Computed values

formula  symmetry  system  method  remark  computed bandgap [eV]  measured
MgCd5Te6  C222, orthorhombic  applied [010]–[001] shear of +1.5%  DFT-r2SCAN  -  1.42  -
BaB2PbO6  R-3, rhombohedral  -  DD-r²SCANH  -  4.90  -
SrCu4Sb2  R-3m, rhombohedral  -  DFT (LDA)  -  0.00  -
Ga5P2As2Sb  R3m  -  HISS  -  0.95  -
WHfMoO6  P312, trigonal  -  HISS  doubtful  1.24  -
Ti2TaNbCu8  C2/m  +2% biaxial strain in the (010) plane  DFT-HSE06  -  0.00  -
CsKAuBi  Ama2, orthorhombic  -  AM05  -  0.88  -
RhPd  R-3m, rhombohedral  -  DFT-HSE06  -  0.00  -
CaLu2S3  P-3m1, trigonal  -  HSE03  -  0.00  -
SrLiSF  P4/nmm  -  DFT-HSE06  -  4.70  -
chalcopyrite AgAlSe2  I-42d  -  DFT-HSE06  -  2.33  band gap = 2.55 eV
BiCuO4  Cmmm, orthorhombic  +1% isotropic strain within the (001) plane  HISS  doubtful: it relaxed to a cell whose proportions differ from the given one's by over 8%  0.00  -